{"formula": "hexagonal Cu2ScN2I", "sg": "P-6m2", "xc": "r2SCAN", "formation energy per atom [eV/atom]": -0.3}
{"formula": "cubic PbCsCl3", "sg": "Pm-3m", "xc": "PBE", "volume per atom [Å³ per atom]": 38, "experiment": "volume = 35.22 Å³/atom (diffraction)"}
{"formula": "hexagonal NbGaC2", "sg": "P63mc", "case": "(10-10) surface plane, slab thickness = 14.9 Å", "xc": "PBEsol", "remark": "doubtful: it includes the strain energy of another functional's geometry", "surface formation energy [J/m^2]": 1.8}
{"formula": "rhombohedral SnZnS2", "sg": "R3m", "case": "2D sheet, 4-layer slab", "xc": "GLLB-SC", "computed band gap [eV]": 1.9}